molybdenum disulphide, substitutional niobium on the molybdenum site (Nb_Mo) in a sheet, sublattice concentration 1/12 by r²SCAN+D3(BJ)-ATM → electron affinity 6.00 eV
SbGaSe2Te (C2/m), nanosheet, 2-layer by r²SCAN+rVV10 → electron affinity 4.76 eV
CdCrSTe (P3m1), (11-20) slab, film 7.6 angstroms in thickness by DFT-PBEsol → electron affinity 4.44 eV
lithium beryllium arsenide (LiBeAs) (P4/nmm), (001) slab, film 12.1 angstroms in thickness by PBE0@PBE → electron affinity 1.42 eV
α-quartz germania, (0001) slab, film 9.5 angstroms in thickness by DFT-PBE → electron affinity 4.91 eV
C (Fd-3m), (111) surface, 18.6 Å film, hydrogen-capped by MS2 → electron affinity 0.62 eV
LiSbF2Br2 (Pmn21), (100) slab, film 7.8 angstroms in thickness by DFT-PBEsol → electron affinity 3.59 eV
tin beryllium sulfide (SnBeS2) (Cm), nanosheet, 2-layer by HSE06@PBE (remark: doubtful) → electron affinity 4.18 eV
GeTe, sheet by DFT-PBE → electron affinity 3.38 eV
SnO (Pmn21), sheet, 2 layers by optB86b-vdW → electron affinity 3.28 eV [lab value: SnO (P4/nmm): electron affinity = 3.8 eV (printed film about 4 nm thick, UPS)]
baddeleyite-type TaNO, (001) slab, film 7.7 angstroms in thickness by DFT-PBEsol → electron affinity 4.99 eV
Ti2N2O (Cmc21), (010) slab, film 9.0 angstroms in thickness by DFT (LDA) → electron affinity 2.88 eV
rock-salt lead(II) selenide (Fm-3m), (001) slab, film 12.3 angstroms in thickness by hybrid DFT (HSE06) → electron affinity 3.33 eV [lab value: PbSe (Fm-3m): electron affinity = 4.2 eV]
tungsten titanium oxide (WTiO4) (Imm2), (100) slab, film 6.0 angstroms in thickness by DFT-PBEsol → electron affinity 3.96 eV
alpha-quartz SiO2 (P3121), (0001) surface, 16.4 Å film by HSE06+D3(BJ) → electron affinity 4.00 eV [lab value: SiO2 (amorphous): electron affinity = 0.9 eV (298 K)]
WS2 (P63/mmc), sheet, 2 layers by optB88-vdW → electron affinity 4.18 eV [lab value: WS2 (R3m): electron affinity = 3.62 eV (film, 1 layer, inverse photoemission with UPS)]
TiSc2SiO7 (Cm), (010) slab, film 8.7 angstroms in thickness by DFT (r2SCAN) → electron affinity 2.24 eV
ordered ZnS0.6Se0.4 (R3m), (11-20) slab, film 7.7 angstroms in thickness by DFT (LDA) → electron affinity 3.45 eV
CuPt-ordered Ga0.5Al0.5As, (11-20) slab, film 8.0 angstroms in thickness by HSE06@PBE → electron affinity 3.78 eV
Cr2Cl3Br3 (R3), sheet, 1 layer by DFT (LDA) (remark: doubtful) → electron affinity 4.87 eV
GaAlN2 (P3m1), (11-20) surface, 7.9 Å film by DFT (LDA) → electron affinity 3.89 eV
epsilon-indium monoselenide (P-6m2), nanosheet, 3-layer by PBE+D3(BJ) → electron affinity 4.66 eV [lab value: InSe (layered, R3m): electron affinity = 4.45 eV (few layers)]
Hg3S2Te (P3m1), (11-20) slab, film 4.4 angstroms in thickness by DFT-PBEsol → electron affinity 3.92 eV
ordered In0.5Ga0.5S (P-3m1), nanosheet, 2-layer by HSEsol → electron affinity 4.38 eV
tungsten sulfoselenide (C2/m), nanosheet, thickness 1 layer by DFT (LDA) → electron affinity 3.81 eV
ordered Sc0.6Al0.4N (Immm), (010) slab, film 6.6 angstroms in thickness by DFT (LDA) → electron affinity 3.63 eV
BiSnSbTe4 (R3m), nanosheet, thickness 1 layer by rev-vdW-DF2 → electron affinity 4.52 eV
InGaNAs (P3m1), (11-20) surface, 5.4 Å film by r²SCAN+D3(BJ) → electron affinity 4.57 eV
aluminum nitride, (10-10) slab, film 10.8 angstroms in thickness by PBE+D3(BJ) → electron affinity 2.96 eV [lab value: AlN (P63mc): electron affinity = 1.9 eV]
zinc-blende GaN (F-43m), (110) surface, 11.3 Å film by DFT (LDA) → electron affinity 4.53 eV [lab value: GaN (P63mc): electron affinity = 4.11 eV]
zirconium dioxide, (100)-cut slab, t ≈ 8 Å, outermost O atoms replaced with S by SCAN → electron affinity 5.19 eV
MgHgSeTe (R3m), (11-20) surface, 6.7 Å film by DFT-PBEsol → electron affinity 3.92 eV